## ZrSiC2 (P63mc)
PW91 results
formation energy per atom: -0.1 eV atom⁻¹

## calcium tungsten oxide (CaWO$_{3}$) (#221), at 2 GPa
GGA-PBEsol results
density of electronic states g(E) within roughly 0.2 eV on either side of the Fermi level: 0.316 states/eV per atom

## lead copper mercury oxide (Pb$_{2}$CuHgO$_{4}$) (#123)
GGA-PBEsol results
atomic volume: 16 Å³/atom

## W$_{3}$RuCN$_{3}$ (#156)
GGA-PBEsol results
density of electronic states g(E) within roughly 0.2 eV on either side of the Fermi level: 0.607 states/eV per atom

## gallium aluminum arsenide (GaAlAs$_{2}$) (#160), -1.6% biaxial strain in the (0001) plane
GGA-PBEsol results
lattice parameter along the a axis: 3.948 Å
lattice constant c: 39.60 Å
ρ$_{calc}$: 4.597 g/cm^3
⟨d$_{NN}$⟩: 2.431 Å
minimum first-shell coordination distance d$_{min}$ of Al: 2.432 Å
maximum first-shell bond length around aluminum: 2.459 Å

## zinc-blende AlAs (F-43m), at 2 GPa
DFT-LDA results
remark: without LO-TO splitting
top zone-centre optical mode: 371 cm-1
measured: AlAs (zinc blende, F-43m) at ambient pressure: highest zone-centre phonon 363 cm⁻¹ (Raman)

## BaSrZrTiO$_{6}$ (#25), +3% biaxial strain in the (001) plane
GGA-PBEsol results
atomic volume: 14 Å³/atom

## m-ZrO$_{2}$, +3% biaxial strain in the (001) plane
GGA-PBEsol results
lattice parameter along the a axis: 5.282 Å
cell length b: 5.369 Å
lattice constant c: 5.182 Å
ρ$_{calc}$: 5.671 g/cm^3
⟨d$_{NN}$⟩: 2.123 Å
minimum first-shell coordination distance d$_{min}$ of Zr: 2.094 Å
measured: ZrO2 (P21/c): a = 5.147, b = 5.204, c = 5.313 Å (X-ray powder diffraction, on the paper's own axes); unstrained ZrO2 (baddeleyite, P21/c): density 5.7 g/cm³ (specific gravity)

## indium gallium arsenide (In$_{6}$GaAs$_{7}$) (#160)
GGA-PBE results
lattice parameter along the a axis: 4.336 Å
lattice constant c: 74.34 Å
ρ$_{calc}$: 5.282 g/cm^3
⟨d$_{NN}$⟩: 2.637 Å
minimum first-shell coordination distance d$_{min}$ of As: 2.496 Å
maximum first-shell bond length around arsenic: 2.685 Å

## 2H-AlP
WC results
K$_{0}$: 87 GPa
measured: AlP (F-43m): bulk modulus 95 GPa

## zinc-blende PbSe
MACE-MPA-0 (machine-learned potential) results
atomic volume: 40 Å³/atom
measured: PbSe (Fm-3m): volume 28.67 Å³/atom (298 K, diffraction)

## WVS4 (P-6m2), +4.5% shear strain between [0001] and [11-20]
optB86b-vdW results
magnetic moment: 0.1 Bohr magnetons per atom

## zinc cadmium fluoride (Zn$_{3}$CdF$_{8}$) (#221)
GGA-PBE results
computed bandgap: 3.0 eV

## InB$_{2}$Sb$_{2}$As (#44)
PET-OMat-S (machine-learned potential) results
modulus of rigidity (Hill average): 47.40 GPa
Hill Young's modulus E$_{H}$: 117.3 GPa
ν (Hill average): 0.238
Vickers hardness (empirical model): 7.157 GPa
polycrystalline P-wave velocity: 4.841 km/s
isotropic aggregate V$_{S}$: 2.840 km/s

## potassium strontium iodide (KSrI$_{3}$) (#127)
GGA-PBE results
computed lowest direct band-gap energy E$_{dir}$: 3.455 eV

## WMoTe4, sheet
RPBE results
E$_{vac}$ − E$_{CBM}$: 3.7 eV

## EuPt$_{4}$Tl$_{2}$In$_{2}$ intermetallic (#194)
PBE+U results
atomic volume: 22 Å³/atom

## ε-GaTe
HSE06+D3(BJ) results
computed lowest direct band-gap energy E$_{dir}$: 1.108 eV
measured: GaTe (P63/mmc): smallest direct gap 1.45 eV (film, optical transmission)

## Na$_{2}$Pb$_{2}$Cl$_{3}$I$_{3}$ (#115), at 1 GPa
PBE0@PBE results
computed bandgap: 3.2 eV

## B1 LiCl, +2% biaxial strain in the (001) plane, other dimensions held
HSE results
computed bandgap: 7.7 eV
measured: unstrained LiCl (Fm-3m): band gap 9.5 eV (approximate, exciton absorption not clearly separated, optical absorption)

## Sb$_{2}$SiO$_{5}$ (#36)
GGA-PBEsol results
computed lowest direct band-gap energy E$_{dir}$: 2.729 eV

## Cu2SiO4 (I-42m)
PBEsol+U results
remark: not the ground state
largest local spin magnetic moment μ$_{spin}$: 0.728 μB

## magnesium phosphide (Mg$_{3}$P$_{2}$) (#224)
GGA-PBE results
lattice parameter along the a axis: 6.020 Å
ρ$_{calc}$: 2.053 g/cm^3
⟨d$_{NN}$⟩: 2.607 Å
minimum first-shell coordination distance d$_{min}$ of P: 2.607 Å
maximum first-shell bond length around phosphorus: 2.607 Å
measured: a = 5.92 Å (diffraction); Mg3P2 (Ia-3): density 2.055 g/cm³

## BaSnTi2O6 (Amm2)
GW (G0W0@PBE) results
computed bandgap: 3.3 eV

## ZrV intermetallic (#65)
MACE-MPA-0 (machine-learned potential) results
remark: not the ground state
formation energy per atom: 0.3 eV atom⁻¹

## CoAgSn$_{2}$ intermetallic (#31)
GGA-PBEsol results
density of electronic states g(E) within roughly 0.2 eV on either side of the Fermi level: 0.440 states/eV per atom

## CrNbCN (#160)
PET-OMat-S (machine-learned potential) results
elastic tensor component C$_{44}$: 29.13 GPa
ν (Hill average): 0.374
polycrystalline P-wave velocity: 7.072 km/s
isotropic aggregate V$_{S}$: 3.171 km/s
θ$_{D}$^el: 492.1 K

## SrSc$_{2}$B$_{2}$O$_{7}$ (#155), on the lattice of BaSc2B2O7
DFT-LDA results
remark: doubtful
reciprocal of the direction-averaged inverse hole effective mass: 4.746 m_e

## scandium indium gallium oxide (ScInGa$_{2}$O$_{6}$) (#146), R3 order with 100% unlike pairs
PET-OMat-S+D3(BJ) (machine-learned potential) results
energy relative to the R3 ordering with 25% unlike pairs: 2.197 meV atom⁻¹

## indium sodium oxide (In$_{3}$Na$_{5}$O$_{4}$) (#139)
MACE-MPA-0 (machine-learned potential) results
lowest zone-center optical phonon frequency (negative if imaginary): -77.74 cm-1

## MnN2O6 (Pa-3), -1% uniaxial strain along [111]
PET-OMat-S (machine-learned potential) results
total energy per atom referenced to zero strain: 0.178 meV atom⁻¹
axial stress under uniaxial loading (tensile positive): -0.434 GPa

## zirconium arsenide (ZrAs$_{2}$) (#62)
GGA-PBEsol results
density of electronic states g(E) within roughly 0.4 eV on either side of the Fermi level: 0.187 states/eV per atom